Calculated properties

crystal, symmetry, case, method, remark, result, experiment
RbYCuN₂, P4̄m2, -, PBE, -, total magnetic moment per atom 0.2 μ_B/atom, -
AgSn, P3m1, -, PBEsol, -, cell volume per atom 21 Å3/atom, -
InAlP₂, P3m1, -0.5% biaxial strain in the (0001) plane, HSE06@PBE, -, computed band gap Eg 2.0 eV, "In0.5Al0.5P (zincblende random alloy, F-43m): smallest direct gap 2.6 eV (film, low-temperature optical absorption)"
NaLaZr₂O₆, I4̄2m, -, PBE, doubtful: it includes the strain energy of another functional's geometry, E_form -3.1 eV/atom, -
selenium tetrafluoride, P2₁2₁2₁, -, PBE+D3(BJ), -, orientationally averaged effective hole mass (harmonic average) 1.442 m0, -
Tl, Fm-3m, -, SCAN, -, cell volume per atom 29 Å3/atom, "Tl (P63/mmc): volume 28.57 Å³/atom (297 K, diffraction)"
Sr₂AlBiO₆, P4/mmm, on the lattice of Sr2AlTaO6, r2SCAN, -, mean nearest-neighbor separation 2.062 Å; mean bond length between the Bi site and its 6 nearest neighbours 1.986 Å, -
FeTaO4, P21/c, -1.2% uniaxial strain along [100], PBE, -, total magnetic moment per atom 0.0 μ_B/atom, -
Si₅Ge₂Sn₃, R3m, -, PBE, doubtful, D(E) averaged from about 0.2 eV below to about 0.2 eV above EF 0.135 states/eV per atom, -
KScZr₂O₆, Pmm2, at 3 GPa, vdW-DF2, doubtful, orientationally averaged effective hole mass (harmonic average) 2.173 m0, -
Ga₂Al₂N₃As, P3m1, -, PBEsol+D3, -, D(E) averaged from about 0.2 eV below to about 0.2 eV above EF 0.189 states/eV per atom, -
GeSi₃, R3m, +1.2% biaxial strain in the (0001) plane, Tersoff (force field), -, cell volume per atom 21 Å3/atom, -
ZrTiCN, P4/mmm, -, PBEsol, -, E_form -1.4 eV/atom, -
InGaAlSb3, P3m1, -, PET-OMat-S (machine-learned potential), -, VRH shear modulus G 22.39 GPa; VRH-averaged elastic modulus E 57.05 GPa; elastic modulus C11 74.60 GPa; elastic modulus C12 27.17 GPa; elastic modulus C13 22.78 GPa; elastic modulus C33 84.05 GPa, -
ZrTi₃N₄, I4/mmm, -, LDA, doubtful: it includes the strain energy of another functional's geometry, E_form -2.1 eV/atom, -
MgZnO2, P3m1, -1.2% biaxial strain in the (0001) plane, rigid-ion Morse (force field), -, cell volume per atom 12 Å3/atom, -